Simulation summary

With SevenNet-l3i5 (machine-learned potential), we obtain for Mn₃Co₂Ni [P4/mmm, tetragonal] a bulk modulus of 79 GPa. Calculations on ScNbO₄ [P-4m2, tetragonal] (at 2 GPa) with PBE yield a directional harmonic mean hole mass ⟨1/m_h*⟩⁻¹ of 1.366 mₑ. Calculations on CoRu3GeSi3 [Pm] with WC yield a density of states within about 0.2 eV of the Fermi energy of 0.580 states/eV per atom, a spin polarisation near the Fermi level of -0.12 % and a largest single-site spin moment (m_max) of 0.374 μ_B. Calculations on AuSn₈Sb [C222, orthorhombic] ((001) biaxial strain, ε = -1.6%) with r2SCAN yield an average volume per atom of 27 Å³ per atom. With PBEsol, we obtain for Mg₃S₂Se [P3m1, trigonal] (remark: without LO-TO splitting) a highest optical phonon frequency at Γ of 392 cm-1. With rigid-ion Morse (force field), we obtain for MgZnAl₄O₈ [Cm, monoclinic] a bulk modulus of 215 GPa. With PBE, we obtain for V₁₁ReB₈ [P2/m, monoclinic] a largest single-site spin moment (m_max) of 0.000 μ_B. Calculations on antifluorite Mg₂Sn [Fm-3m, cubic] with PET-OMAD-S (machine-learned potential) yield a longitudinal acoustic velocity (polycrystalline average) of 4.450 km s⁻¹, a polycrystalline shear wave velocity of 2.441 km s⁻¹ and a Debye temperature from elastic wave velocities of 275.3 K. When Mg2Sn (Fm-3m) is measured, the Debye temperature is 340 K (from elastic constants, from measured elastic constants). Calculations on TaWCN [Pmm2] with SevenNet-0 (machine-learned potential) yield a formation energy per atom of -0.3 eV/atom. With PBEsol+U, we obtain for Ba2TiSnO6 [Fm-3m] an average volume per atom of 13 Å³ per atom. With PW91, we obtain for RuCo [Pm-3m, cubic] (remark: doubtful: it includes the strain energy of another functional's geometry) a relative energy E_rel (reference: P3m1 structure) of 215.2 meV per atom. Calculations on Sc₅In₂N₇ [I4/mmm, tetragonal] ((001) biaxial strain, ε = -0.75%) with PET-OMat-S (machine-learned potential) yield a strain energy per atom of 1.550 meV per atom and a mean in-plane stress σ_∥ (positive = tensile) of -2.822 GPa. Calculations on In₂ScAlN₄ [R3m, rhombohedral] ((0001) biaxial strain, ε = -1%) with SevenNet-0 (machine-learned potential) yield an average volume per atom of 11 Å³ per atom. With PET-OMat-S (machine-learned potential), we obtain for Cd3Hg3S5Se [Cm] (remark: without LO-TO splitting) a highest optical phonon frequency at Γ of 269 cm-1. Calculations on Mg₂Cd₂P₂BrCl [C2, monoclinic] with GLLB-SC yield a directional harmonic mean hole mass ⟨1/m_h*⟩⁻¹ of 1.196 mₑ. With PBE, we obtain for Ruddlesden–Popper Sr₃Ru₂O₇ [I4/mmm, tetragonal] a magnetic moment of 0.3 μB/atom. Calculations on SnSi₄C₃Ge₂ [R3m, rhombohedral] (at 3 GPa) with PBEsol yield a calculated bandgap of 0.0 eV. Calculations on SrCaMoWO₈ [I-4, tetragonal] ((001) biaxial strain, ε = +1%) with HSE06@PBE yield a calculated minimum vertical band gap of 5.542 eV. With PBE, we obtain for Lu₂TaNbO₈ [P2, monoclinic] ((010) biaxial strain, ε = +1.2%) (remark: doubtful) an electron band mass of 3.77 mₑ. Calculations on Sr₂HfNbO₆ [P4/mmm, tetragonal] with r2SCAN yield a formation energy per atom of -3.4 eV/atom. Calculations on In₄GaP₃Sb₂ [R3m, rhombohedral] ((0001) biaxial strain, ε = -1.5%) with PBEsol yield a strain energy per atom of 4.337 meV per atom and a mean in-plane stress σ_∥ (positive = tensile) of -1.647 GPa. Calculations on TbNiB₄ [I4/mmm, tetragonal] with PBE yield an average volume per atom of 10 Å³ per atom. Calculations on Cs₂TlMnCl₆ [Fm-3m, cubic] with PBEsol yield a magnetic moment of 0.4 μB/atom. With PET-OMat-S (machine-learned potential), we obtain for In₃Ga₃P₄Sb₂ [P3m1, trigonal] a c44 of 24.41 GPa. With PBEsol, we obtain for Ta₂CrC₃ [P-3m1, trigonal] a formation energy per atom of -0.4 eV/atom. With PBE, we obtain for Sr₂HfSnO₆ [I4/m, tetragonal] an electron band mass of 0.38 mₑ. With LDA, we obtain for HfS₂ [P-3m1, trigonal] (at the lattice parameters of HfSe₂) a minimum optical phonon frequency ω_min at the Γ point (imaginary modes negative) of 142.2 cm-1. With PBE, we obtain for KFeSSe [Cc, monoclinic] ((001) biaxial strain, ε = +3.6%) (remark: not the ground state) a lattice parameter a of 7.431 Å, a unit-cell parameter b of 11.97 Å, a c lattice constant of 5.446 Å, a density ρ of 3.075 g/cm³, a mean nearest-neighbour (NN) spacing of 2.502 Å and a minimum first-shell distance around Se of 2.335 Å. Calculations on ScCr₄Mn [P-3m1, trigonal] with PBE yield a formation energy per atom of 0.2 eV/atom. Calculations on BaCu₃Cr₄O₁₂ [R-3, rhombohedral] with PBE+U yield a formation energy per atom of -1.8 eV/atom. With r2SCAN, we obtain for ordered Zr₀.₂₅Ti₀.₇₅O₂ [C222, orthorhombic] (+2.4% biaxial strain in (010), no Poisson relaxation) an electron band mass of 0.75 mₑ. Calculations on RbLiTa₂O₆ [Amm2, orthorhombic] (at the lattice parameters of KLiTa₂O₆) with PBE yield a calculated bandgap of 2.5 eV.